{"compound": "rhombohedral Al4C3", "space_group": "R-3m", "observed": "volume = 11.42 Å³/atom (diffraction)", "method": "PET-MAD-S 1.6 (machine-learned potential)", "volume [Å³/atom]": 11.5}
{"compound": "1T-TiSSe", "method": "rev-vdW-DF2", "volume [Å³/atom]": 20.2}
{"compound": "Si4Ge3C", "space_group": "P-43m", "method": "DFT-LDA", "volume [Å³/atom]": 17.4}
{"compound": "PbSnSeTe", "space_group": "R3m", "method": "PET-MAD-S 1.6 (machine-learned potential)", "volume [Å³/atom]": 31.3}
{"compound": "Ta4W2CN5", "space_group": "Pm", "method": "DFT (PBE)", "volume [Å³/atom]": 11.4}
{"compound": "Al7P3As4", "space_group": "C2", "method": "GFN1-xTB (tight binding)", "volume [Å³/atom]": 21.5}
{"compound": "ordered In2.5Ga0.5AsN2", "space_group": "Cm", "method": "DFT-LDA", "volume [Å³/atom]": 18.0}
{"compound": "MnInV2O8", "space_group": "C2/m", "method": "MACE-MPA-0 (machine-learned potential)", "volume [Å³/atom]": 13.5}